Computed values

DFT-PBEsol predicts that Zn3CdSiO6 (space group R3m) (remark: without LO-TO splitting) has a highest zone-center phonon of 647 cm⁻¹.
DFT (r2SCAN) gives Ga6AuLa (space group P4/mmm) (+2% biaxial strain parallel to (100)) (remark: without LO-TO splitting) a highest zone-center phonon of 242 cm⁻¹.
DFT-PBEsol gives CdMgBa (space group P-6m2) (remark: without LO-TO splitting) a highest zone-center phonon of 182 cm⁻¹.
DFT (r2SCAN) predicts that In2Al5P3Bi4 (space group R3m) (on the lattice of In2Al5P3Sb4) (remark: without LO-TO splitting) has a highest zone-center phonon of 443 cm⁻¹.
MACE-MPA-0 (machine-learned potential) gives Ni2RhTa (space group I-4m2) (remark: without LO-TO splitting) a highest zone-center phonon of 209 cm⁻¹.
hybrid DFT (HSE06) predicts that PtMo3Nb4 (space group Pmmm) (+1.5% biaxial strain parallel to (001)) (remark: without LO-TO splitting) has a highest zone-center phonon of 260 cm⁻¹.
In the lab, unstrained InAs (F-43m) shows a highest zone-centre phonon of 217 cm⁻¹ (at room temperature, by Raman scattering). DFT-PBEsol gives B1 InAs (+1% biaxial strain parallel to (001)) (remark: without LO-TO splitting) a highest zone-center phonon of 132 cm⁻¹.
PET-OMAD-S+D3(BJ) (machine-learned potential) predicts that TiHf2S5Se (space group Cm) (+4.5% [100] uniaxial strain) (remark: without LO-TO splitting) has a highest zone-center phonon of 339 cm⁻¹.
DFT (r2SCAN) predicts that Cd3LiTlO4 (space group Cm) (remark: without LO-TO splitting) has a highest zone-center phonon of 537 cm⁻¹.
DFT (r2SCAN) gives Ga4AsSb3 (space group Amm2) (remark: without LO-TO splitting) a highest zone-center phonon of 233 cm⁻¹.
DFT (r2SCAN) predicts that Ti2VSiC4 (space group P3m1) (remark: without LO-TO splitting) has a highest zone-center phonon of 786 cm⁻¹.
PET-OMAD-S (machine-learned potential) gives AlPd2Y (space group P63/mmc) ([11-20], [1-100] shear strain component = +3.38%) (remark: without LO-TO splitting) a highest zone-center phonon of 303 cm⁻¹.
DFT-PBEsol gives AgFrS (space group Cmcm) (remark: without LO-TO splitting) a highest zone-center phonon of 356 cm⁻¹.
DFT (r2SCAN) gives LuYLi2SeS3 (space group Pm) (remark: without LO-TO splitting) a highest zone-center phonon of 297 cm⁻¹.
DFT-PBEsol predicts that Cd2MgS3 (space group P-3m1) (+4.5% biaxial strain parallel to (0001)) (remark: without LO-TO splitting) has a highest zone-center phonon of 285 cm⁻¹.
SOGGA predicts that GaCu2Mg (space group P4/mmm) (remark: without LO-TO splitting) has a highest zone-center phonon of 311 cm⁻¹.
DFT-PBEsol predicts that BeLiAs (space group P-6m2) (remark: without LO-TO splitting) has a highest zone-center phonon of 539 cm⁻¹.
rVV10 gives AlSeI (space group C2/m) (remark: without LO-TO splitting) a highest zone-center phonon of 405 cm⁻¹.
HSE03 predicts that IrPS (space group P213) (+3.6% [001] uniaxial strain) (remark: without LO-TO splitting) has a highest zone-center phonon of 479 cm⁻¹.
DFT (r2SCAN) gives Mg3CdTe4 (space group P-43m) (remark: without LO-TO splitting) a highest zone-center phonon of 269 cm⁻¹.
DFT-PBEsol gives Au3Rb2KCs3I3 (space group Cm) (remark: without LO-TO splitting) a highest zone-center phonon of 96 cm⁻¹.
DFT (LDA) predicts that PtRuZrSc (space group F-43m) (+2% biaxial strain parallel to (001)) (remark: without LO-TO splitting) has a highest zone-center phonon of 275 cm⁻¹.
hybrid DFT (HSE06) predicts that In2Al2PAs3 (space group P3m1) (remark: without LO-TO splitting) has a highest zone-center phonon of 430 cm⁻¹.
PET-OMAD-S (machine-learned potential) gives ZrSi5C6 (space group R3) (remark: without LO-TO splitting) a highest zone-center phonon of 855 cm⁻¹.
DFT (LDA) predicts that PbGe (space group Imm2) (remark: without LO-TO splitting) has a highest zone-center phonon of 234 cm⁻¹.
DFT (r2SCAN) predicts that Hg3Cd2STe4 (space group Cm) (remark: without LO-TO splitting) has a highest zone-center phonon of 254 cm⁻¹.
hybrid DFT (HSE06) predicts that α-AuTi ([110], [001] shear strain component = +3.38%) (remark: without LO-TO splitting) has a highest zone-center phonon of 307 cm⁻¹.
DFT-PBEsol gives GaMo2C (space group R3m) (remark: without LO-TO splitting) a highest zone-center phonon of 663 cm⁻¹.
DFT-PBEsol predicts that Hg4Mg2Se5Te (space group P3m1) (remark: without LO-TO splitting) has a highest zone-center phonon of 277 cm⁻¹.
SevenNet-l3i5 (machine-learned potential) gives TaCaNO2 (space group P4mm) (remark: without LO-TO splitting) a highest zone-center phonon of 760 cm⁻¹.
SevenNet-0 (machine-learned potential) gives NbS (space group P-6m2) (-1% biaxial strain parallel to (10-10)) (remark: without LO-TO splitting) a highest zone-center phonon of 282 cm⁻¹.
Experiment gives unstrained TiPbO3 (tetragonal perovskite, P4mm) a highest zone-centre phonon of 626.8 cm⁻¹ (ceramic, 300 K, unpolarised Raman). DFT-PBEsol predicts that tetragonal TiPbO3 (space group P4mm) (-2% [100] uniaxial strain) (remark: without LO-TO splitting) has a highest zone-center phonon of 716 cm⁻¹.